MACE-MPA-0 (machine-learned potential) predicts that titanium monoxide (TiO) in P42/mmc (at a pressure of 10 GPa) (remark: doubtful: it relaxed to a cell whose proportions differ from the given one's by over 8%) has a cell volume per atom of 11.2 Å³/atom. Experiment gives TiO (Fm-3m) at ambient pressure a volume of 9.89 Å³/atom (diffraction).
GFN1-xTB (tight binding) gives the indium gallium nitride InGaN2 in P3m1 ((0001)-plane biaxial strain: +1%) (remark: without LO-TO splitting) a highest optical phonon frequency at Γ of 461 1/cm.